Computed values

| Formula | Symmetry | Case | observed | Method | Result |
|---|---|---|---|---|---|
| La2AuP2O | No. 12 | - | a = 15.373, b = 4.274, c = 10.092 Å (single crystal, single-crystal X-ray diffraction, on the paper's own axes) | r²SCAN | lattice constant a 15.46 angstrom; cell parameter along the b axis 4.282 angstrom; length of lattice vector c 10.10 angstrom; mass density 7.221 g/cc; average nearest-neighbour interatomic distance 2.385 angstrom; conventional unit cell angle β 130.5 degrees |
| MgAu2Sn | No. 225 | - | - | r²SCAN | lattice constant a 6.768 angstrom; mass density 11.51 g/cc; average nearest-neighbour interatomic distance 2.931 angstrom; shortest interatomic distance 2.931 angstrom |
| Sr3NiPtO6 | R-3c | - | a = 9.583, c = 11.155 Å (K4CdCl6-derived rhombohedral, ceramic, hexagonal setting, x-ray diffraction) | r²SCAN | lattice constant a 9.580 angstrom; length of lattice vector c 11.20 angstrom |
| AlSiCN | No. 156 | tin-on-silicon substitution (SnSi), 1 in 18 | - | r²SCAN | lattice constant a 3.107 angstrom; length of lattice vector c 5.042 angstrom; mean distance between the dopant and its 4 nearest neighbours 2.072 angstrom; volume change per atom 1.434 % |